DFT results

DFT (PBE) predicts that SrGe6N8 in Imm2, #44 (on the lattice of SrSi6N8) has a computed direct gap Eg,dir of 3.223 eV.
RPBE gives SnGe3O8 in C2/m, #12 (-0.5% uniaxial strain along [001]) an orientationally averaged effective hole mass (harmonic average) of 1.360 mₑ.
hybrid DFT (HSE06) gives Sn4Se3S in Pm-3m, #221 (on the lattice of Pb4Se3S) (remark: doubtful: the step to a band edge, which was taken from another method's bands, may not hold here) a computed VBM–CBM gap of 0.00 eV. Measurements on unstrained Sn4Se3S (alloy, Pnma) find a band gap of 0.94 eV (300 K).
SevenNet-0 (machine-learned potential) predicts that LaYV2O6 in Pmn21, #31 (remark: without LO-TO splitting) has a highest-frequency Γ mode without LO–TO splitting of 668 cm-1.
DFT-LDA predicts that Ba2ZrTiO6 in Fm-3m, #225 has a mean atomic volume of 13.2 Å3/atom.
DFT (r2SCAN) predicts that Ni2NF in R3m, #160 has a net magnetic moment μ of 0.22 Bohr magnetons per atom.
DFT (r2SCAN) predicts that GaBAs2 in P-4m2 (on the lattice of AlBAs2) has an elastic constant C33 of 189.7 GPa, an elastic constant C44 of 84.72 GPa, a Poisson's ratio (Hill) of 0.197, a longitudinal wave velocity of the polycrystalline aggregate of 6.043 km s⁻¹, a transverse acoustic velocity vT in polycrystalline form of 3.713 km s⁻¹ and a ΘD (elastic) of 464.4 K.
PW91 predicts that AgAl in R-3m has a computed VBM–CBM gap of 0.00 eV.
HSEsol predicts that wurtzite SiGe has a computed VBM–CBM gap of 0.95 eV. Experiment gives Si0.5Ge0.5 (alloy, amorphous) an optical gap of 1.45 eV (film, hydrogenated a-Si,Ge:H, about 50 at.% Ge, glow discharge, Tauc plot).
DFT (r2SCAN) predicts that Ga2ScBN4 in Pm, #6 (remark: doubtful) has an orientationally averaged effective hole mass (harmonic average) of 0.801 mₑ.
rev-vdW-DF2 gives AuBr in P42/ncm an elastic constant C33 of 20.74 GPa, an elastic constant C44 of 8.03 GPa and a Poisson's ratio (Hill) of 0.318.
DFT (PBE) gives TiN in Fm-3m (on the lattice of ScN) a mean nearest-neighbour distance of 2.259 Å and a mean distance d_avg of the 6 nearest atoms from the Ti site of 2.259 Å.
DFT (PBE) predicts that BaSrTi2O6 in Cm, #8 has an a-axis lattice constant of 5.680 Å, a lattice parameter b of 5.659 Å, a c lattice constant of 8.035 Å, a density ρ of 5.358 g/cm³, a mean nearest-neighbour distance of 2.050 Å and a cell angle beta (conventional cell) of 90.35 deg.
DFT (PBEsol) predicts that ZrTiSi4 in F222 (+1% uniaxial strain along [001]) has a mean atomic volume of 15.2 Å3/atom.
DFT (PBEsol) predicts that ScMn2AlC in P4/mmm, #123 (spins ferromagnetic) has a mean atomic volume of 12.6 Å3/atom.
DFT (PBE) predicts that Hf2Zr3O10 in R-3m, #166 (-3% uniaxial strain along [0001]) has an a-axis lattice constant of 3.649 Å, a c lattice constant of 42.84 Å, a density ρ of 7.974 g/cm³, a mean nearest-neighbour distance of 2.161 Å, a minimum first-shell coordination distance d_min of Hf of 2.143 Å and a distance from Hf to its farthest first-shell neighbor of 2.213 Å.
DFT-LDA gives MgCdTe2 in P3m1, #156 an electron band mass of 0.10 mₑ.
DFT (PBEsol) gives Cu6Sb3As in R-3m (remark: doubtful) a D(E) averaged from about 0.2 eV below to about 0.2 eV above EF of 0.545 states/eV per atom.
DFT (PBE) gives Ca2WMoO8 in C2, #5 (-3.6% uniaxial strain along [010]) an a-axis lattice constant of 11.49 Å, a lattice parameter b of 6.326 Å, a c lattice constant of 5.029 Å, a density ρ of 4.811 g/cm³, a mean nearest-neighbour distance of 1.913 Å and a minimum first-shell coordination distance d_min of W of 1.810 Å.
HSE06@PBE predicts that In2GaAlS6 in R3, #146 has a computed direct gap Eg,dir of 2.035 eV.
PET-OMat-S (machine-learned potential) gives AuInO2 in P63/mmc, #194 (+1.2% uniaxial strain along [11-20]) an energy difference ΔE with respect to the unstrained lattice of 0.730 meV per atom and a uniaxial stress σ (positive in tension) of 1.255 GPa.
SevenNet-0 (machine-learned potential) gives MoReC2Se2 in P2/m, #10 (remark: doubtful: it relaxed to a cell whose proportions differ from the given one's by over 8%) a mean atomic volume of 16.3 Å3/atom.
hybrid DFT (HSE06) gives xenotime-type ScPO4 (+1.5% uniaxial strain along [110]) a computed VBM–CBM gap of 6.75 eV. Experiment gives unstrained ScPO4 (I41/amd) a band gap of 7.2 eV.
DFT (PBE) gives CdZnS2 in Ima2, #46 (-3% biaxial strain in the (100) plane) a mean atomic volume of 22.3 Å3/atom.